According to DD-RSH-CAM, a neutral Ge vacancy in monoclinic YScGe$_2$O$_7$ (space group C2) (supercell of 33 atoms) has a calculated largest energy gap near the Fermi level of 5.370 eV, a calculated highest occupied to lowest unoccupied eigenvalue gap of 5.370 eV, a net magnetic moment of the simulation cell (spin only) of 4 μ_B and a largest atomic spin magnetic moment of 0.911 μ_B.
At the B1WC level, a neutral Ti vacancy in orthorhombic PbTi$_2$O$_5$ (space group Pmmn) (supercell of 32 atoms) shows a calculated largest energy gap near the Fermi level of 1.715 eV and a calculated highest occupied to lowest unoccupied eigenvalue gap of 1.715 eV.
At the HSE06 level, substitutional As on the S site (next to 4 Pb and 2 Sn) in monoclinic Pb$_7$SnS$_6$Se$_2$ (space group P2/m) (1 out of 12) shows a calculated largest energy gap near the Fermi level of 0.324 eV and a calculated highest occupied to lowest unoccupied eigenvalue gap of 0.000 eV.
According to HSE06, monoclinic Li$_2$LaBiSe$_4$ (space group P2/m) has a calculated largest energy gap near the Fermi level of 1.975 eV and a calculated highest occupied to lowest unoccupied eigenvalue gap of 1.975 eV.
At the HSE06 level, a neutral Ga vacancy (next to 1 As and 3 P) in rhombohedral In$_3$Ga$_4$P$_4$As$_3$ (space group R3m) (supercell of 42 atoms) (remark: doubtful: the moment doesn't fit the electron count, so bands are partly filled on this k-mesh) shows a calculated largest energy gap near the Fermi level of 0.314 eV, a calculated highest occupied to lowest unoccupied eigenvalue gap of 0.000 eV, a net magnetic moment of the simulation cell (spin only) of 2 μ_B and a largest atomic spin magnetic moment of 0.287 μ_B.
According to HSE06, orthorhombic cesium copper tribromide (CsCuBr$_3$) (space group C222$_1$) has a calculated largest energy gap near the Fermi level of 3.324 eV and a calculated highest occupied to lowest unoccupied eigenvalue gap of 0.727 eV. Measurements on it find a band gap of 1.8 eV (orthorhombic, face-sharing octahedral dimers, powder, 300 K, diffuse reflectance UV-Vis).
According to HSE06, the neutral Li interstitial in trigonal Rb$_2$RhF$_6$ (space group P$\bar{3}$m1) (supercell of 27 atoms) has a calculated largest energy gap near the Fermi level of 2.278 eV, a calculated highest occupied to lowest unoccupied eigenvalue gap of 0.123 eV, a net magnetic moment of the simulation cell (spin only) of 2 μ_B and a largest atomic spin magnetic moment of 0.698 μ_B.
According to LDA, Bi substituting for S (site 2 of 3) in SnGeS3 (space group P21/c) (1 in 24) has a calculated largest energy gap near the Fermi level of 0.721 eV and a calculated highest occupied to lowest unoccupied eigenvalue gap of 0.238 eV. Experimentally, undoped SnGeS3 (P21/c) has a band gap of 2.23 eV.
According to PBEsol, substitutional Ga on the Pb site in rhombohedral Rb$_4$PbBr$_6$ (space group R$\bar{3}$c) (1 out of 4) has a calculated largest energy gap near the Fermi level of 2.107 eV and a calculated highest occupied to lowest unoccupied eigenvalue gap of 0.280 eV.
At the PBEsol level, a neutral In self-interstitial in tetragonal Ba$_3$InSe$_4$Cl (space group I4/mcm) (supercell of 36 atoms) shows a calculated largest energy gap near the Fermi level of 1.071 eV and a calculated highest occupied to lowest unoccupied eigenvalue gap of 0.000 eV.
At the HSE06 level, substitutional Zr on the Ti site in tetragonal Hf$_2$TiO$_6$ (space group P4$_2$/mnm) (1 out of 4) shows a calculated largest energy gap near the Fermi level of 4.362 eV and a calculated highest occupied to lowest unoccupied eigenvalue gap of 4.362 eV.
At the HSE06 level, substitutional Cu on the Ta site in wolframite indium tantalate (1 out of 4) shows a calculated largest energy gap near the Fermi level of 3.587 eV and a calculated highest occupied to lowest unoccupied eigenvalue gap of 1.383 eV.
According to HSE06, a neutral Zn vacancy (site 8 of 8) in rhombohedral Zn$_8$SSe$_7$ (space group R3m) (supercell of 48 atoms) (remark: doubtful: the moment doesn't fit the electron count, so bands are partly filled on this k-mesh) has a calculated largest energy gap near the Fermi level of 1.923 eV, a calculated highest occupied to lowest unoccupied eigenvalue gap of 0.000 eV, a net magnetic moment of the simulation cell (spin only) of 1 μ_B and a largest atomic spin magnetic moment of 0.270 μ_B.
According to GAM, Pt substituting for B (site 2 of 4) in B3Si (space group Imma) (1 in 24) has a calculated largest energy gap near the Fermi level of 0.437 eV and a calculated highest occupied to lowest unoccupied eigenvalue gap of 0.000 eV. In the lab, undoped B3Si (Imma) shows a band gap of 2.0 eV (diffuse reflectance).
At the r²SCAN level, a neutral P vacancy (site 3 of 3) in orthorhombic GaAl$_5$P$_3$As$_3$ (space group Pmm2) (supercell of 24 atoms) shows a calculated largest energy gap near the Fermi level of 0.904 eV and a calculated highest occupied to lowest unoccupied eigenvalue gap of 0.000 eV.
According to HSE06, a neutral Mg vacancy (next to 3 S and 1 Se) in monoclinic MgCdSSe (space group Cm) (supercell of 36 atoms) has a calculated largest energy gap near the Fermi level of 1.948 eV, a calculated highest occupied to lowest unoccupied eigenvalue gap of 0.000 eV, a net magnetic moment of the simulation cell (spin only) of 2 μ_B and a largest atomic spin magnetic moment of 0.569 μ_B.